{"compound": "trigonal ordered Mg0.5Cd0.5S", "space_group": "P3m1, no. 156", "system": "(11-20) face, 8.2 Å film", "method": "revPBE+D3", "remark": "doubtful: it includes the strain energy of another functional's geometry", "surface energy σ [J/m2]": 0.69}
{"compound": "trigonal ordered Cd0.5Zn0.5Te", "space_group": "P3m1, no. 156", "method": "DFT-PBE", "a [Å]": 4.496, "c lattice constant [Å]": 7.435}
{"compound": "2H-SiC", "space_group": "P63mc", "method": "hybrid DFT (HSE06)", "computed band gap E_g [eV]": 3.16, "observed": "band gap 3.2 eV (2H)"}
{"compound": "HfTiO4", "space_group": "P21", "system": "(001) surface, 10.1 Å film", "method": "DFT (LDA)", "electron affinity χ [eV]": 2.28}
{"compound": "monoclinic ordered PtGe0.5Si0.5", "space_group": "P21/m, no. 11", "method": "DFT-PBEsol", "density of electronic states g(E) within roughly 0.2 eV on either side of the Fermi level [states/eV per atom]": 0.246}
{"compound": "tetragonal thallium selenide TlSe", "space_group": "I4/mcm, no. 140", "method": "DFT (LDA)", "a [Å]": 7.799, "c lattice constant [Å]": 6.861, "volumetric mass density [g/cm3]": 9.019, "avg. NN distance r_NN [Å]": 2.834, "minimum nearest-neighbour distance [Å]": 2.671, "observed": "a = 8.02, c = 7 Å, density 8.2 g/cm³ (tetragonal)"}
{"compound": "InGaAlAs3", "space_group": "Imm2", "system": "(010) surface, 8.2 Å film", "method": "HSE06@PBE", "computed smallest direct gap [eV]": 1.869}
{"compound": "rhombohedral Mg-Be-Au compound MgBe4Au3", "space_group": "R3, no. 146", "system": "neutral Mg monovacancy (V_Mg), 32-atom cell, from the pure elements", "method": "DFT-PBE", "formation enthalpy [eV]": 1.17}
{"compound": "pyrite-type RuTe2", "system": "neutral interstitial O atom (O_i), 24-atom cell, Te-rich", "method": "DFT-PBEsol", "formation enthalpy [eV]": 0.68}
{"compound": "MgZnO2", "space_group": "R-3m", "system": "(11-20) surface, 8.9 Å film", "method": "PBEsol+D3(BJ)", "remark": "doubtful: it includes the strain energy of another functional's geometry", "surface energy σ [J/m2]": 2.42}
{"compound": "TiO2-II", "space_group": "Pbcn", "system": "(100) surface, 6.8 Å film", "method": "DFT-PBE", "electron affinity χ [eV]": 5.25, "observed": "TiO2 (rutile, P42/mnm): electron affinity 4 eV (single crystal, derived from Au barrier height, assuming effective mass 9 m0, Au Schottky barrier)"}
{"compound": "orthorhombic ordered Ga0.2Al0.8As", "space_group": "Imm2, no. 44", "system": "neutral As monovacancy (V_As) (next to 2 Al and 2 Ga), 30-atom cell, from the pure elements", "method": "DFT-PBEsol", "formation enthalpy [eV]": 3.57}
{"compound": "alpha-ThSi2-type LaSi2", "system": "(100) face, 8.5 Å film", "method": "DFT-PBEsol", "avg. NN distance r_NN [Å]": 2.583, "film thickness measured between the outermost atomic centers [Å]": 6.404, "minimum nearest-neighbour distance [Å]": 2.322}
{"compound": "Al5PAs4", "space_group": "R3m", "system": "(11-20) surface, 8.0 Å film", "method": "DFT-PBE", "avg. NN distance r_NN [Å]": 2.425, "film thickness measured between the outermost atomic centers [Å]": 6.604, "minimum nearest-neighbour distance [Å]": 2.335}
{"compound": "cubic Mg-Sn compound Mg3Sn", "space_group": "Pm-3m, no. 221", "method": "revPBE+D3(BJ)", "density of electronic states g(E) within roughly 0.2 eV on either side of the Fermi level [states/eV per atom]": 0.348, "average Fermi velocity [10⁵ m/s]": 11.26}
{"compound": "rhombohedral LaLuCO", "space_group": "R3m, no. 160", "system": "(11-20) face, 3.6 Å film", "method": "revPBE+D3(BJ)", "VBM depth below vacuum [eV]": 2.12}
{"compound": "half-Heusler ScPtSb", "system": "Fe-for-Pt substitution (Fe_Pt), 1 in 8", "method": "DFT (r2SCAN)", "energy of substitution [eV]": 3.03}
{"compound": "monoclinic SnSi2Ge3", "space_group": "Cm, no. 8", "system": "P-for-Ge substitution (P_Ge) (site 6 of 6), 1 in 18", "method": "DFT (r2SCAN)", "a [Å]": 13.31, "lattice constant b [Å]": 4.055, "c lattice constant [Å]": 11.46, "mean dopant–neighbour distance over the 4 closest atoms [Å]": 2.384, "relative change in volume per atom [%]": -0.837}
{"compound": "trigonal Zr2TiS3Se3", "space_group": "P3m1, no. 156", "system": "Sc-for-Zr substitution (Sc_Zr) (site 2 of 2), 1 in 8", "method": "PBE+D3(BJ)", "a [Å]": 3.610, "c lattice constant [Å]": 17.30, "mean dopant–neighbour distance over the 6 closest atoms [Å]": 2.603, "relative change in volume per atom [%]": -1.115}
{"compound": "monoclinic ordered ScSbSe0.5Te2.5", "space_group": "Cm, no. 8", "system": "(010) face, 6.0 Å film", "method": "DFT-PBE", "VBM depth below vacuum [eV]": 4.85}
{"compound": "rocksalt InAs", "space_group": "Fm-3m, no. 225", "system": "(001) face, 16.9 Å film", "method": "DFT-PBEsol", "avg. NN distance r_NN [Å]": 2.785, "film thickness measured between the outermost atomic centers [Å]": 14.38, "minimum nearest-neighbour distance [Å]": 2.778}
{"compound": "cubic ordered Sn0.375Si0.125Ge0.5", "space_group": "P-43m, no. 215", "method": "WC", "remark": "doubtful: it includes the strain energy of another functional's geometry", "mixing energy relative to SiGe and SnGe in the F-43m structure [meV/atom]": 32.91}
{"compound": "rhombohedral ordered CaInSb0.75As0.25", "space_group": "R3m, no. 160", "method": "PET-OMAD-S (machine-learned potential)", "stiffness matrix element C44 [GPa]": 35.62, "highest phonon frequency at q = 0 for the cell used in the calculation [cm-1]": 196.7, "mixing energy relative to CaInSb and CaInAs in the R3m structure [meV/atom]": 7.704, "Poisson's ratio from the Hill-averaged bulk and shear moduli": 0.204, "aggregate compressional wave velocity V_P [km s⁻¹]": 3.934, "transverse wave speed c_T in a polycrystalline solid [km s⁻¹]": 2.399}
{"compound": "NiAs-type CrSb", "space_group": "P63/mmc", "system": "(10-10) surface, 13.9 Å film", "method": "DFT-PBE", "magnetic moment [μB/atom]": 1.45}